rhombohedral Ca2N (space group R-3m) / r2SCAN+rVV10 / V/N: 23.7 Å³ per atom; vs experimental value: volume = 24.02 Å³/atom (298 K, diffraction)
monoclinic Gd15Ti9O40 (space group Pm) / HSE / bandgap calculated with spin–orbit coupling (SOC): 2.66 eV
cubic BaSrIr (space group F-43m) / r2SCAN+rVV10 / magnetic moment: 0.00 μ_B/atom
Y2Os2O7 pyrochlore / r²SCAN (remark: the magnetic order is undecided) / magnetic moment: 0.00 μ_B/atom
rhombohedral BaPt4P6 (space group R-3) / r²SCAN / modulus of rigidity: 85 GPa / elastic modulus: 215 GPa
trigonal Gd2UO6 (space group P-3m1) / HSE / calculated smallest valence-to-conduction band separation at the same k-point: 3.45 eV
triclinic CuO (space group P-1), (0 0 1) face / r2SCAN+U+rVV10 / ionisation energy: 5.58 eV; vs experimental value: CuO (C2/c): ionisation energy = 5.3 eV
GeNbSe (space group C2/m) / r2SCAN+rVV10 / formation enthalpy: -0.57 eV/atom